GaNaO6Si2 clinopyroxene (uniaxially strained by +1.5% along [010]) was studied in PBE, where its calculated lowest direct band-gap energy E_dir equals 4.152 eV.
Within PET-MAD-S 1.6 (machine-learned potential), HfZrN2 (hafnium zirconium nitride) in P4/nmm ((110) biaxial strain, ε∥ = -3.6%, ε⊥ = 0) is found to have an E_strain of 63.56 meV/atom and a mean biaxial stress (tension positive) of -26.51 GPa.
TaW2MoS8 (tantalum tungsten molybdenum sulfide) in Pmm2 ([100], [001] shear strain component = +2.25%) was studied in r2SCAN+D3(BJ), where its average nearest-neighbor distance ⟨dNN⟩ equals 2.405 Å, its distance from tantalum to the closest atom in its first coordination shell equals 2.424 Å and its maximum distance from Ta to its first-shell neighbors equals 2.450 Å.
Within PET-OMat-S+D3(BJ) (machine-learned potential), Ga4SSe3 in P3m1 is found to have a compression modulus of 32 GPa.
Within PET-OMAD-S (machine-learned potential), AlGaPSb in Pmm2 ([010], [001] shear strain component = +2.25%) is found to have an E_strain of 1.645 meV/atom and a shear stress component of 0.959 GPa.
Zr5Al2C3 (zirconium aluminum carbide) in R-3m was studied in PBEsol, where its compression modulus equals 143 GPa.
Within vdW-DF-C09, AgNbO3 in Pm-3m is found to have a calculated E_gap of 1.30 eV. Experiment gives AgNbO3 (phase not stated) a band gap of 2.9 eV.
CNNbRu in P-6m2 was studied in PBEsol, where its calculated E_gap equals 0.00 eV.
Within rVV10, WMoN2 in P3m1 (remark: doubtful) is found to have an avg. Fermi velocity vF of 3.412 10⁵ m/s.
FeSi-type OsSi in P213 was studied in PBE, where its isotropic shear modulus μ (Hill approximation) equals 94.76 GPa, its polycrystalline Young's modulus (Hill) equals 249.0 GPa, its elastic stiffness c11 equals 284.5 GPa, its elastic stiffness c12 equals 192.2 GPa and its elastic stiffness c44 equals 152.7 GPa.
F3N3Y4 in P2/m was studied in SevenNet-0 (machine-learned potential), where its cell volume per atom equals 15.0 Å3/atom.
tetragonal hafnium(IV) oxide (under 10 GPa) was studied in GLLB-SC, where its calculated lowest direct band-gap energy E_dir equals 7.829 eV. When HfO2 (monoclinic, P21/c) at ambient pressure is measured, the smallest direct gap is 5.61 eV (powder, 300 K, diffuse reflectance).
Within PET-OMAD-S+D3(BJ) (machine-learned potential), S5Se3Sn3Ti in P3m1 (+2.4% [1-100] uniaxial strain, lateral dimensions fixed) is found to have an E_strain of 4.604 meV/atom and a uniaxial stress (tension positive) of 2.834 GPa.
Within vdW-DF-C09, Cd4HgTe5 (cadmium mercury telluride) in Cm is found to have a calculated E_gap of 0.47 eV. In the lab, Cd4HgTe5 (alloy, F-43m) shows a band gap of 1.05 eV (300 K, optical transmission).
Within r2SCAN, K5NaSe3 (potassium sodium selenide) in P-62m is found to have an E_form of -1.12 eV/atom.
Within PBE, hexagonal close-packed palladium is found to have a N(E) within ~0.2 eV of EF of 2.403 states/eV per atom, an avg. Fermi velocity vF of 2.367 10⁵ m/s, an isotropic shear modulus μ (Hill approximation) of 37.75 GPa, a polycrystalline Young's modulus (Hill) of 105.4 GPa, an elastic stiffness c11 of 233.9 GPa and an elastic stiffness c12 of 159.5 GPa. Measurements on Pd (Fm-3m) find a Young's modulus of 121 GPa (isotropic mean value). Measurements on Pd (fcc, Fm-3m) find a shear modulus of 43.6 GPa.